Simulation summary

TiMo2AlC2 in P63/mmc was studied in DFT (r2SCAN), where its unit-cell parameter a equals 2.988 Å and its lattice parameter c equals 18.74 Å. Experiment gives it a = 2.997, c = 18.661 Å (powder XRD).

Germanium substituting for arsenic (site 1 of 2) in Sc$_6$P$_2$As$_3$Sb in P-1, triclinic (1 in every 9 substituted) was studied in DFT (r2SCAN), where its unit-cell parameter a equals 3.877 Å, its cell length b equals 7.799 Å, its lattice parameter c equals 8.680 Å, its average bond length at the dopant site (6 nearest neighbors) equals 2.708 Å and its ΔV$_{atom}$/V$_{atom}$ equals 0.129 %.

Within hybrid DFT (HSE06), chromium substituting for silicon in modified spinel Mg$_2$SiO$_4$ (1 in every 4 substituted) is found to have a unit-cell parameter a of 5.725 Å, a cell length b of 11.54 Å, a lattice parameter c of 8.285 Å, an average bond length at the dopant site (4 nearest neighbors) of 1.775 Å and a ΔV$_{atom}$/V$_{atom}$ of 1.935 %.

Phosphorus substituting for arsenic in H$_2$CuFe$_2$As$_2$O$_{10}$ in P-1, triclinic (1 in every 4 substituted) was studied in DFT (r2SCAN) (remark: not the ground state), where its unit-cell parameter a equals 5.108 Å, its cell length b equals 5.263 Å, its lattice parameter c equals 7.521 Å, its average bond length at the dopant site (4 nearest neighbors) equals 1.545 Å and its ΔV$_{atom}$/V$_{atom}$ equals -1.458 %.

Within DFT-PBEsol, Zn$_2$Cd$_3$SeTe$_4$ in P1, triclinic is found to have a unit-cell parameter a of 4.407 Å, a cell length b of 7.629 Å, a lattice parameter c of 9.886 Å, a volumetric mass density of 5.788 g/cc, an average nearest-neighbor distance ⟨d$_{NN}$⟩ of 2.615 Å and a Se–neighbour distance averaged over the 4 closest atoms of 2.608 Å.

Within DFT (r2SCAN), iridium substituting for iron (site 2 of 4) in iron germanide Fe$_{13}$Ge$_3$ in Pm-3m, cubic (1 in every 26 substituted) is found to have a unit-cell parameter a of 5.787 Å, an average bond length at the dopant site (8 nearest neighbors) of 2.517 Å and a ΔV$_{atom}$/V$_{atom}$ of 1.103 %.

Within DFT (r2SCAN), niobium substituting for tantalum in CrB-type TaB (doped with 7.14% niobium) is found to have a unit-cell parameter a of 3.280 Å, a cell length b of 8.694 Å, a lattice parameter c of 3.154 Å, an average bond length at the dopant site (7 nearest neighbors) of 2.431 Å and a ΔV$_{atom}$/V$_{atom}$ of 0.123 %.

Sulfur substituting for oxygen (site 3 of 4) in mullite-type Bi$_2$Fe$_4$O$_9$ (1 in every 18 substituted) was studied in DFT (r2SCAN) (remark: not the ground state), where its unit-cell parameter a equals 8.200 Å, its cell length b equals 8.382 Å, its lattice parameter c equals 6.148 Å, its average bond length at the dopant site (3 nearest neighbors) equals 2.413 Å and its ΔV$_{atom}$/V$_{atom}$ equals 2.663 %.

Lead substituting for bismuth in molybdenum bismuth fluoride MoBiF$_6$ in R-3, rhombohedral (1 in every 4 substituted) was studied in DFT (r2SCAN) (remark: doubtful), where its unit-cell parameter a equals 5.382 Å and its ΔV$_{atom}$/V$_{atom}$ equals 0.096 %.

Within DFT (r2SCAN), gallium substituting for germanium in ordered RuGe$_{0.25}$Si$_{0.75}$ in P4/mmm, tetragonal (1 in every 4 substituted) is found to have a unit-cell parameter a of 2.933 Å, a lattice parameter c of 11.77 Å, an average bond length at the dopant site (8 nearest neighbors) of 2.601 Å and a ΔV$_{atom}$/V$_{atom}$ of -0.172 %.

ordered Hf$_{2.5}$Zr$_{1.5}$N in C2/c, monoclinic was studied in DFT (r2SCAN), where its unit-cell parameter a equals 11.06 Å, its cell length b equals 12.87 Å and its lattice parameter c equals 6.403 Å.

Within DFT-PBEsol, Ge6S3SeTe2 in Pm is found to have a unit-cell parameter a of 6.934 Å, a cell length b of 3.923 Å and a lattice parameter c of 9.778 Å.

Within r²SCAN+D3(BJ), bismuth substituting for tellurium (site 2 of 3) in WMo$_3$Se$_5$Te$_3$ in Pm, monoclinic (1 in every 6 substituted) is found to have a unit-cell parameter a of 5.847 Å, a cell length b of 3.385 Å, a lattice parameter c of 13.51 Å, an average bond length at the dopant site (3 nearest neighbors) of 2.874 Å and a ΔV$_{atom}$/V$_{atom}$ of -0.021 %.

Within r²SCAN+D3(BJ), selenium substituting for chlorine (site 2 of 2) in InClBr$_2$ in P1, triclinic (1 in every 8 substituted) is found to have a unit-cell parameter a of 6.609 Å, a cell length b of 6.650 Å, a lattice parameter c of 6.682 Å, an average bond length at the dopant site (2 nearest neighbors) of 2.677 Å and a ΔV$_{atom}$/V$_{atom}$ of 0.305 %.

Within DFT-PBEsol, PbCl2-type EuCl$_2$ is found to have a unit-cell parameter a of 7.362 Å, a cell length b of 4.401 Å and a lattice parameter c of 8.831 Å. When EuCl2 (Pnma) is measured, a = 7.51, b = 4.5, c = 8.93 Å (X-ray diffraction, on the paper's own axes).

Within DFT (r2SCAN), SnGe7 in P-4m2 is found to have a unit-cell parameter a of 4.097 Å and a lattice parameter c of 11.58 Å.